{"compound": "MnP-type NiSi", "space_group": "Pnma", "method": "DFT-r2SCAN", "unit-cell parameter a [Å]": 5.091, "b [Å]": 3.357, "c-axis length [Å]": 5.567, "mass density [g/cm^3]": 6.058, "average nearest-neighbour interatomic distance [Å]": 2.264, "smallest first-neighbour distance of nickel [Å]": 2.264, "experiment": "a = 5.178, b = 3.331 Å (orthorhombic Pnma, Pnma setting, powder XRD, on the paper's own axes), density 5.86 g/cm³ (B31 (MnP type))"}
{"compound": "In4As3PS4", "space_group": "Cm", "method": "DFT-PBEsol", "formation energy per atom [eV per atom]": -0.33}
{"compound": "CsKTeSe", "space_group": "P3m1", "system": "-1.2% uniaxial strain along [11-20]", "method": "PET-MAD-S 1.6+D3(BJ) (machine-learned potential)", "atomic volume [Å³ per atom]": 43.2}
{"compound": "La2Er2In2O", "space_group": "I4/mmm", "method": "SevenNet-l3i5 (machine-learned potential)", "G_VRH [GPa]": 16.64, "E_VRH [GPa]": 45.98, "stiffness matrix element C11 [GPa]": 95.48, "stiffness matrix element C12 [GPa]": 61.10, "stiffness matrix element C13 [GPa]": 48.12, "stiffness matrix element C33 [GPa]": 82.00}
{"compound": "TaB", "space_group": "Fm-3m", "system": "lattice parameters set to TaC values", "method": "DFT-PBEsol", "electronic density of states near the Fermi level (within about 0.2 eV) [states/eV per atom]": 0.171, "Fermi-surface average of vF [10⁵ m/s]": 6.791, "G_VRH [GPa]": 211.8, "E_VRH [GPa]": 532.5, "stiffness matrix element C11 [GPa]": 830.6, "stiffness matrix element C12 [GPa]": 132.8}
{"compound": "ZrTaMo6", "space_group": "Amm2", "method": "DFT-r2SCAN", "calculated band gap Eg [eV]": 0.00}
{"compound": "In4Te3", "space_group": "Pnnm", "system": "-4.5% biaxial strain in (100), no Poisson relaxation", "method": "DFT-HSE06", "calculated minimum vertical band gap [eV]": 0.340, "experiment": "unstrained In4Te3 (In4Se3 type, orthorhombic, Pnnm): band gap 0.48 eV (direct)"}
{"compound": "C4H10F4GeS2", "space_group": "P21/c", "system": "under 6 GPa pressure", "method": "PBEsol+D3(BJ)", "average electron effective mass [mₑ]": 1.82}